First-principles data

formula, symmetry, system, theory, remark, result, measured
Ag, Fm-3m, -, PBE, -, mean Fermi speed 13.87 10⁵ m/s; Hill-averaged shear modulus G_H 27.48 GPa; Young's modulus E in the Hill approximation 74.93 GPa; single-crystal elastic constant C11 111.2 GPa; single-crystal elastic constant C12 81.60 GPa; single-crystal elastic constant C44 41.56 GPa, "shear modulus 29 GPa (fcc), Young's modulus 75 GPa (293 K), C11 120 GPa (fcc, single crystal, 298 K), C12 93.4 GPa (fcc, 298 K), C44 46 GPa (fcc, single crystal)"
Pb3HgTe4, R-3m, -, PET-OMat-S (machine-learned potential), -, formation energy -0.29 eV per atom, -
WMoO6, -, "two-dimensional crystal, uniaxially strained by +2.4% along a shortest lattice vector", HSE06@PBE, -, theoretical energy band gap 2.61 eV, -
Pb2ZrTiO6, P4mm, -, PBEsol, -, static dielectric constant ε_0 125.9, "PbZr0.5Ti0.5O3 (tetragonal perovskite, mainly c-axis oriented, slight rhombohedral content, P4mm): static permittivity 250 (film, along c, 300 K, LCR meter)"
TiW2, Fmmm, -, PBE, -, volume per atom 16.1 Å³ per atom, -
α-CsPbI3, Pm-3m, -, PBEsol, -, lattice constant a 6.260 Å; mass density 4.878 g cm⁻³; average nearest-neighbor distance ⟨d_NN⟩ 3.390 Å, a = 6.289 Å (cubic perovskite)
CuMn7C2, P4/mmm, -, PBE, doubtful, density of states at the Fermi energy 0.672 states/eV per atom; spin polarization P close to the Fermi level 55.26 %; largest single-site spin moment (m_max) 3.072 μ_B, -
Ga4AsSb3, Cm, at 0.5 GPa, PET-OMat-S (machine-learned potential), -, volume per atom 28.1 Å³ per atom, -
ZrGeO4, R-3m, -, PBEsol, -, formation energy -2.27 eV per atom, -
In2GeSnO7, Cm, -, PBEsol, -, volume per atom 13.8 Å³ per atom, -
TaWSe4, C2/m, +1% [001] uniaxial strain, PBE+D3(BJ), -, volume per atom 20.6 Å³ per atom, -
SnGeSe2, -, "two-dimensional crystal, +4% in-plane biaxial strain", PBEsol, -, hole effective mass (harmonic mean over directions) 0.313 m_0; elastic strain energy 23.50 meV per atom; mean normal membrane stress (tension positive) 1.957 N/m, -
LaYAl2O6, I-42m, -, SevenNet-l3i5 (machine-learned potential), -, wavenumber of the lowest-lying optical phonon at the Brillouin zone centre (negative if imaginary) -129.5 1/cm, -
MgZnTe2, R3m, -, PBEsol, without LO-TO splitting, highest phonon wavenumber at q = 0 (without LO–TO splitting) 265 1/cm, -
MnP-type NiSi, Pnma, "-1.5% biaxial strain in the (001) plane, other dimensions held", SevenNet-l3i5 (machine-learned potential), -, "elastic strain energy 7.739 meV per atom; average in-plane normal stress (+ tensile, − compressive) -7.105 GPa", -
rosiaite-type CaSb2O6, -, -, PBEsol, -, formation energy -2.01 eV per atom, -
LiBaP, P-62m, -, PBE+D3(BJ), without LO-TO splitting, highest phonon wavenumber at q = 0 (without LO–TO splitting) 305 1/cm, -
Cs2BrI, P4/mmm, "biaxially strained by -1.5% in the (001) plane, cell otherwise fixed", GW (G0W0@PBE), -, theoretical E_g^dir 5.874 eV, -
Zr3Ti3C2N4, Cm, -, PET-MAD-S 1.6 (machine-learned potential), -, formation energy -1.67 eV per atom, -
Fe2OSe, I-4m2, -, PBE, not the ground state, magnetization M 1.45 μB/atom, -
CaCdGeP2, P63mc, +1% uniaxial strain along [11-20], PBEsol, without LO-TO splitting, highest phonon wavenumber at q = 0 (without LO–TO splitting) 304 1/cm, -
HfTiI8, P2, -, PET-OMAD-S+D3(BJ) (machine-learned potential), -, volume per atom 34.0 Å³ per atom, -
HfO2, P42/nmc, -, SCAN, -, theoretical E_g^dir 5.361 eV, HfO2 (phase not stated): smallest direct gap 5.9 eV
AlBN2, P-6m2, -, HSE06, -, theoretical E_g^dir 3.656 eV, -